Calculated properties

At the r²SCAN+rVV10 level, Mo2SSe3 (P3m1) shows a theoretical smallest direct gap of 1.204 eV. According to hybrid DFT (HSE06), Pt2Lu2O7 (Fd-3m) (-3.6% equibiaxial strain in (111)) has a theoretical smallest direct gap of 3.633 eV and a median energy of the optical transitions of 7.988 eV. At the hybrid DFT (HSE06) level, pretulite (scandium(III) phosphate) (+2.4% strain applied along the [100] axis) shows a theoretical smallest direct gap of 6.905 eV. At the DD-r²SCANH level, TlTaF6 (R-3m) shows a theoretical smallest direct gap of 9.709 eV and a median energy of the optical transitions of 13.17 eV. According to hybrid DFT (HSE06), YInPb2O7 (Imma) (on the lattice of YInRu2O7) has a theoretical smallest direct gap of 2.374 eV. At the LDA+SOC level, PtHfS3Te (P3m1) (remark: doubtful: the gap is so narrow that the bands may be crossed or inverted) shows a theoretical smallest direct gap of 0.689 eV. At the TPSS level, BiSbTe (Pnma) (remark: doubtful: the gap is so narrow that the bands may be crossed or inverted) shows a theoretical smallest direct gap of 0.134 eV. According to r²SCAN+D3(BJ), Ga3InS4 (R3m) (at 2 GPa) has a theoretical smallest direct gap of 1.725 eV. At the evGW@r²SCAN level, CaRb2Br4 (I4/mmm) shows a theoretical smallest direct gap of 7.686 eV. According to PBE0, calcium scandium oxide (Pnma) (+4.5% strain along the [010] axis, no transverse cell relaxation) has a theoretical smallest direct gap of 5.941 eV. According to DFT-LDA, C7H5Br2NO2 (P-1) (-3% strain applied along the [001] axis) has a theoretical smallest direct gap of 2.701 eV. According to HSE06+D3(BJ), selenious anhydride (P42/mbc) (at 3 GPa) has a theoretical smallest direct gap of 5.196 eV and a median energy of the optical transitions of 8.579 eV. According to mBJ, Pb2ZnO2Cl2 (C2/m) has a theoretical smallest direct gap of 3.563 eV. At the hybrid DFT (HSE06) level, Pb3O4 (P42/mbc) (+1% biaxial strain in the (100) plane) shows a theoretical smallest direct gap of 2.109 eV. According to r²SCAN+D3(BJ), Au2GeSe3 (Cc) has a theoretical smallest direct gap of 1.123 eV. At the DFT (r2SCAN) level, MgGeSi2N4 (I-4) (remark: doubtful: the gap is so narrow that the bands may be crossed or inverted) shows a theoretical smallest direct gap of 1.297 eV. According to PBE0, C6H10Br2N2Pt (P21/c) has a theoretical smallest direct gap of 4.743 eV. According to PBE0, BiCuO2 (Pma2) has a theoretical smallest direct gap of 2.846 eV. At the GW (G₀W₀@HSE06) level, C2Cl4N3P (Cmcm) (at 2 GPa) shows a theoretical smallest direct gap of 6.169 eV. At the GW (G₀W₀@PBE) level, caesium lead bromide (R-3c) shows a theoretical smallest direct gap of 3.142 eV. At the hybrid DFT (HSE06) level, Pb3GeSe4 (R-3m) shows a theoretical smallest direct gap of 0.613 eV. Experimentally, unstrained Cu2ZnSnSe4 (I-4) has a band gap of 1.0 eV. At the hybrid DFT (HSE06) level, kesterite copper zinc tin selenide (I-4) (-2% strain applied along the [100] axis) shows a theoretical smallest direct gap of 0.771 eV. According to B3LYP, lithium scandium oxide (R-3m) has a theoretical smallest direct gap of 5.847 eV. At the HSE06+D3 level, PtTiS4 (P-3m1) (lattice fixed to that of SnPtS4) shows a theoretical smallest direct gap of 1.087 eV. According to hybrid DFT (HSE06), Al3Ga5Sb6As2 (Cm) has a theoretical smallest direct gap of 1.170 eV. According to DFT (PBEsol), mercury tetraborate (Cmcm) has a theoretical smallest direct gap of 3.303 eV. Experiment gives Y2O3 (Ia-3) a band gap of 5.6 eV (cubic). At the HSE06@PBE level, cubic Y2O3 (Ia-3) shows a theoretical smallest direct gap of 5.732 eV. According to HSE06+D3, BaAs2H8 (C2/m) (remark: doubtful: it relaxed to a cell whose proportions differ from the given one's by over 8%) has a theoretical smallest direct gap of 2.981 eV. At the HSEsol level, Al4ScYN6 (Pm) (-1.2% strain applied along the [001] axis) shows a theoretical smallest direct gap of 2.337 eV. According to DFT (r2SCAN), AlIn5P5Sb (Pmm2) has a theoretical smallest direct gap of 0.671 eV. At the DFT (r2SCAN) level, CdSbP (C2) shows a theoretical smallest direct gap of 1.024 eV. At the mBJ level, Ca5SrTe6 (C2/m) shows a theoretical smallest direct gap of 2.793 eV.